Crystal  Symmetry  Case  Functional  Remark  Result  experiment
Sc2MnCuC  P4/mmm  -  SOGGA  not the ground state  magnetic moment 0.28 μB per atom  -
Y4AuAsSe2  P2/m  uniaxial [010] strain of -1.6%  GGA-PBEsol  -  electronic DOS in a window of about ±0.2 eV centered on the Fermi energy 0.501 states/eV per atom; strain energy 1.681 meV per atom; uniaxial stress σ (positive in tension) -1.343 GPa  -
LaRu2FeO6  R3  -  r²SCAN  -  electronic DOS in a window of about ±0.2 eV centered on the Fermi energy 0.406 states/eV per atom; spin polarisation near the Fermi level -99.49 %; largest on-site spin moment 3.919 Bohr magnetons  -
InGaS3  Cmc21  uniaxial [001] strain of -0.5%  r2SCAN+D3(BJ)  -  a 3.767 angstrom; b-axis length 19.23 angstrom; c 6.123 angstrom; ρ 4.205 g/cm³; avg. NN distance r_NN 2.325 angstrom; shortest bond length from In to its first coordination sphere 2.541 angstrom  InGaS3 (Cmc21): a = 3.811, b = 19.06, c = 6.194 Å (on the paper's own axes)
V3NiN  Pm-3m  -  r²SCAN  doubtful: a missing or small moment may come from starting with too little spin, or none  B_0 247 GPa  -
RuCrAs2  Pmc21  -  GGA-PBEsol  -  electronic DOS in a window of about ±0.2 eV centered on the Fermi energy 0.760 states/eV per atom; spin polarisation near the Fermi level 8.23 %; largest on-site spin moment 2.094 Bohr magnetons  -
C6H6In2I2Se4  P-1  at a pressure of 1 GPa  r2SCAN+D3(BJ)  -  volume per atom 18.0 Å3/atom  -
VS2  R-3m  -  r2SCAN+rVV10  doubtful: it includes the strain energy of another functional's geometry  formation energy per atom -1.07 eV per atom  -